B2 RhAl (Pm-3m); MACE-MPA-0 (machine-learned potential); E<sub>form</sub> -1.11 eV atom⁻¹; vs expt.: formation enthalpy = -212.7 kJ/mol (powder, direct synthesis calorimetry)
Mg2BVO6 (R3); PBEsol; E<sub>form</sub> -2.55 eV atom⁻¹
VPt<sub>4</sub>Si<sub>3</sub> (Pm); PBE (remark: doubtful: it includes the strain energy of another functional's geometry); E<sub>form</sub> -0.48 eV atom⁻¹
WNb2 (Fmmm); SevenNet-0 (machine-learned potential); E<sub>form</sub> -0.10 eV atom⁻¹
Al<sub>3</sub>Ag<sub>6</sub>Au<sub>5</sub> (P3m1); PBEsol; E<sub>form</sub> -0.09 eV atom⁻¹
MoTiGe (P3m1); PBE (remark: doubtful: it includes the strain energy of another functional's geometry); E<sub>form</sub> -0.01 eV atom⁻¹
AuAlH4 (Cmmm); LDA (remark: doubtful: it includes the strain energy of another functional's geometry); E<sub>form</sub> 0.14 eV atom⁻¹
NbVO<sub>4</sub> (I-4m2); PBE; E<sub>form</sub> -2.53 eV atom⁻¹